DFT results

Compound, Symmetry, System, Functional, Calculated electronic band gap [eV], experiment
LiIrSe2, R-3m, "+3% biaxial strain in the (11-20) plane, other dimensions held", revPBE0, 2.39, -
GaZnSrN, P4/nmm, -, GGA-PBEsol, 0.00, -
Ti3SO5, P31m, -, rVV10, 1.93, -
Ga3CuBa, I4mm, -, PBEsol+D3, 0.00, -
CdGa2Se4, P-42m, -, GGA-PBEsol, 1.01, CdGa2Se4 (I-4): band gap 2.43 eV
GaMoNbSc, P4mm, -, HISS, 0.00, -
NbTaMg4N6, C2, -, WC, 0.95, -
KRuF6, P312, -, GW (G0W0@HSE06), 6.79, -
Sn3HfSSe7, P3m1, "+2.4% equibiaxial strain in (0001), other strain components zero", HSE06+D3(BJ), 1.11, -
InYAl4, P-3m1, -, SCAN, 0.00, -
CClN, Pmmn, at 1.5 gigapascals, GW (G0W0@PBE), 8.92, -
Mg4Hg2SeTe5, P3m1, "+1.6% strain along [11-20], no Poisson relaxation", WC, 0.18, -
Ga4N2PAs, P-42m, -, HISS, 0.33, -
ScTlS2, R-3m, -, HSE, 1.33, ScTlS2 (P63/mmc): band gap 1.51 eV (optical)
Zn2Pt4HfMg, P4/mmm, at the lattice parameters of MgHfRh4Zn2, HSE, 0.00, -
ordered ZnSe0.5Te0.5, I-42d, -, r²SCAN, 1.73, "ZnSe0.5Te0.5 (alloy, F-43m): band gap 2.12 eV"